Simulation summary

Na2Zn3(SeO3)4 [C2/c] / HSE06+D3 / calculated least direct gap: 5.35 eV
europium oxysulfate [#15] / B3LYP / magnetic moment: 1.33 μB per atom
ErAu [Pm-3m] / PBEsol / lattice constant a: 3.509 Å; vs measured: a = 3.535 Å (CsCl type, 298 K)
lead chlorophosphate [#176] / HSE06 / calculated least direct gap: 4.88 eV
S3SnTl2 [#12] / HSE06, corrected for spin-orbit coupling / calculated band gap: 1.54 eV; vs measured: band gap 1.44 eV (monoclinic)
LiCaAlF6 [P-31c] / SCAN / formation energy: -3.90 eV per atom
antifluorite Mg2Sn [Fm-3m] / r²SCAN / electronic permittivity: 14.7; vs measured: electronic permittivity 16.4 (near-infrared refractive index)
filled skutterudite EuRu4Sb12 / PBEsol / formation energy: -0.33 eV per atom